SevenNet-0 (machine-learned potential) predicts that MoN in P63/mmc has a mean atomic volume of 10.2 Å³/atom. In experiments on MoN (P63mc), the volume is 10.01 Å³/atom (diffraction). r²SCAN gives tetragonal Rb2SrCaAs2 in P-4m2 a mean atomic volume of 37.4 Å³/atom.